First-principles data

HSE06 hybrid DFT predicts that monoclinic rubidium iron gallium oxide Rb₃Fe₂GaO₆ [P2₁, monoclinic] has a calculated min. direct gap of 4.63 eV. r2SCAN+U gives orthorhombic cobalt gallium oxide CoGa₂O₅ [Pnnm, orthorhombic] a calculated min. direct gap of 1.34 eV. HSE06 hybrid DFT gives hexagonal indium gallium sulfide InGaS₃ [P6₁, hexagonal] a calculated min. direct gap of 3.21 eV. Experiment gives it a band gap of 2.73 eV (imaging spectroscopic ellipsometry). r2SCAN+U predicts that monoclinic Cr₂GeO₅ [Cc, monoclinic] has a calculated min. direct gap of 2.90 eV. HSE06 hybrid DFT gives Ag2TeO3 [P21/c] a calculated min. direct gap of 3.42 eV, a ρ_calc of 6.72 g/cc and a decomposition energy (negative if stable) of 41 meV/atom. r2SCAN meta-GGA gives monoclinic barium lutetium bismuth oxide Ba₇Lu₃Bi₅O₂₄ [P2₁/m, monoclinic] a calculated min. direct gap of 0.47 eV. r2SCAN+U predicts that trigonal cobalt gallium niobium oxide CoGaNbO₆ [P312, trigonal] has a calculated min. direct gap of 1.09 eV. r2SCAN+rVV10 gives tetragonal SnSi₂O₅ [P4/mnc, tetragonal] a calculated min. direct gap of 3.60 eV.